DFT results

Within PBE, Ga3AlN4 in Cm (-3% (010) biaxial strain) is found to have a d_max from Al to its first coordination shell of 1.906 Å and a strain perpendicular to the (010) plane of 2.118 %.

Within TASK, Li8SnO6 in R-3 (remark: doubtful) is found to have a harmonic average of the effective mass of holes over crystal directions of 2.219 m₀.

Within GFN1-xTB (tight binding), wurtzite CuCl in P63mc is found to have a K_0 of 59 GPa. Measurements on CuCl (F-43m) find a bulk modulus of 38.1 GPa (powder, high-pressure neutron diffraction).

Within HSEsol, Mn3SnC in R-3m is found to have a largest atomic spin magnetic moment of 3.058 Bohr magnetons. In the lab, Mn3SnC (cubic antiperovskite, Pm-3m) shows an ordered moment of 2.5 μB (for Mn, 6 K, neutron powder diffraction).